Simulation summary

Within PET-OMat-S (machine-learned potential), Ti2TaVN2 (space group P4mm, tetragonal) ((100) biaxial strain, ε = -1%) is found to have an atomic volume of 12.0 Å³/atom.

ZrSn4S4Se6 (space group P3m1, trigonal) was studied in LDA, where its reciprocal of the direction-averaged inverse hole effective mass equals 0.829 mₑ.

Within r2SCAN, CoNiInSb (space group Pmma, orthorhombic) ((100) biaxial strain, ε = -1.5%) is found to have a net spin moment of 0.23 μB/atom.

Within r²SCAN+D3(BJ), WNb3S4Se2Te2 (space group P3m1, trigonal) is found to have a density ρ of 6.495 g/cm^3, an average nearest-neighbor distance of 2.552 angstrom, a lattice parameter a of 3.389 angstrom, a length of lattice vector c of 51.59 angstrom and an average of the 6 shortest interatomic distances from the Nb site of 2.607 angstrom.

Ba3LaCu4 (space group P4/mmm, tetragonal) was studied in HSE06, where its calculated band gap equals 0.00 eV.

Al4GaN4As (space group I-4m2, tetragonal) (under uniaxial strain of +1.5% in the [001] direction) was studied in r2SCAN, where its mean lateral strain ε_lat equals -0.513 %.

Within PBE0, kesterite Cu2ZnSnSe4 is found to have a calculated band gap of 1.40 eV. In experiments on Cu2ZnSnSe4 (I-4), the band gap is 0.95 eV (tetragonal (kesterite or stannite), 300 K, spectroscopic ellipsometry).

Within SevenNet-l3i5 (machine-learned potential), VCrP (space group P-31m) (remark: doubtful: it relaxed to a cell whose proportions differ from the given one's by over 8%) is found to have a ΔEf of -0.33 eV atom⁻¹.